{"formula": "ordered ScBiTe0.75Se0.25", "sg": "I4mm, tetragonal", "xc": "r²SCAN", "density of states within about 0.4 eV of the Fermi level [states/eV per atom]": 0.310}
{"formula": "copper(I) phosphide", "sg": "P63cm, hexagonal", "xc": "HSE06", "density of states within about 0.4 eV of the Fermi level [states/eV per atom]": 0.073}
{"formula": "VWMoRu(110) surface", "sg": "F-43m, cubic", "case": "t_film = 8.7 Å", "xc": "SevenNet-l3i5 (machine-learned potential)", "surface energy [J/m²]": 2.29}
{"formula": "Mg5Pd", "sg": "P4/mmm", "case": "neutral Pd vacancy, 24-atom cell, Pd-rich", "xc": "r²SCAN", "formation energy [eV]": 1.77}
{"formula": "SnGe7Si4", "sg": "Pm, monoclinic", "case": "neutral vacancy on the germanium sublattice (site 4 of 7), 24 atoms per supercell", "xc": "GFN1-xTB (tight binding)", "calculated gap between filled and empty levels [eV]": 0.000}
{"formula": "Cu3Au-type VIr3", "case": "tungsten-on-vanadium substitution, substitution level 1/8", "xc": "rev-vdW-DF2", "remark": "doubtful: it includes the strain energy of another functional's geometry", "substitution energy [eV]": 0.68}
{"formula": "Ni6Cu5Al", "sg": "Immm, orthorhombic", "xc": "MACE-MPA-0 (machine-learned potential)", "formation energy [eV per atom]": -0.10}
{"formula": "Pb3Sn2SeTe4", "sg": "I4/mmm", "case": "(100) surface, 8.9 Å film", "xc": "r²SCAN", "mean distance to the nearest neighbour [Å]": 2.981, "distance between the film's outermost nuclei [Å]": 7.736, "shortest distance between two atoms [Å]": 2.874}
{"formula": "rutile-type ruthenium dioxide", "case": "hydrogen-on-oxygen substitution, substitution level 1/16", "xc": "r2SCAN+D3(BJ)-ATM", "density of states within about 0.4 eV of the Fermi level [states/eV per atom]": 0.594}
{"formula": "GaS2", "sg": "P-1, triclinic", "xc": "PBEsol+D3", "remark": "doubtful: it includes the strain energy of another functional's geometry", "formation energy [eV per atom]": -0.54}
{"formula": "HfZrNbN3", "sg": "P-6m2", "case": "neutral Zr vacancy, 48-atom cell, from the pure elements", "xc": "PBEsol", "formation energy [eV]": 3.58}
{"formula": "MgCoAs", "sg": "Pnma", "case": "(010) surface, 5.9 Å film", "xc": "LDA", "density of states within about 0.2 eV of the Fermi level [states/eV per atom]": 0.888}
{"formula": "LiSrCuF6", "sg": "P312", "case": "O substituting for F, 1 in 18", "xc": "HSE06", "lattice constant a [Å]": 5.169, "lattice constant c [Å]": 5.218, "mean distance from the doped site to its 2 nearest neighbours [Å]": 2.016, "change in volume per atom [%]": 0.857}
{"formula": "Ta4ReMo2Ir", "sg": "Pmmm", "xc": "TPSS", "remark": "doubtful: it includes the strain energy of another functional's geometry", "energy of mixing from Ta4Mo3Ir and Ta4Re3Ir in the Pmmm structure [meV/atom]": -36.56}
{"formula": "CaScSb", "sg": "P4/nmm", "case": "neutral Xe interstitial, 24-atom cell", "xc": "PBEsol", "density of states within about 0.4 eV of the Fermi level [states/eV per atom]": 0.955}
{"formula": "Ni3Ga2Al", "sg": "P-3m1", "xc": "r2SCAN-L", "density of states within about 0.4 eV of the Fermi level [states/eV per atom]": 0.452}
{"formula": "Sb2SSe2", "sg": "R-3m, rhombohedral", "case": "2D form, 1 monolayer", "xc": "rev-vdW-DF2", "calculated band gap [eV]": 0.61, "expt.": "Sb2SSe2 (alloy, Pnma): band gap 1.25 eV (nanostructure, optical absorption)"}
{"formula": "Sc3Rh4Cu", "sg": "R-3m, rhombohedral", "case": "neutral scandium on the rhodium site (14-fold site), 32-atom cell, chemical potentials of the pure elements", "xc": "vdW-DF2", "remark": "doubtful: it includes the strain energy of another functional's geometry", "formation energy [eV]": 2.44}
{"formula": "Mg5Rh6Bi", "sg": "C2/m, monoclinic", "case": "neutral vacancy on the magnesium sublattice (site 2 of 3), 36 atoms per supercell", "xc": "r²SCAN", "density of states within about 0.4 eV of the Fermi level [states/eV per atom]": 0.442}
{"formula": "Pd9Sn2Bi", "sg": "P4/mmm", "xc": "r2SCAN+SOC", "density of states within about 0.4 eV of the Fermi level [states/eV per atom]": 0.342}
{"formula": "RuPSe(010) surface", "sg": "P21/c, monoclinic", "case": "t_film = 11.8 Å", "xc": "rev-vdW-DF2", "electron affinity [eV]": 4.92}
{"formula": "Cu3AsS4", "sg": "P-43m, cubic", "xc": "M06-SX", "density of states within about 0.4 eV of the Fermi level [states/eV per atom]": 0.092}
{"formula": "La4Pt3Cu", "sg": "Pmm2, orthorhombic", "case": "neutral vacancy on the platinum sublattice (site 1 of 3), 32 atoms per supercell", "xc": "r²SCAN", "mean outward shift of the defect site's first shell of neighbours [Å]": 0.044, "largest shift of a host atom [Å]": 0.104}
{"formula": "TaNi2Te3", "sg": "P21/m, monoclinic", "case": "2D form, 1 monolayer", "xc": "r2SCAN+rVV10", "formation energy [eV per atom]": -0.30}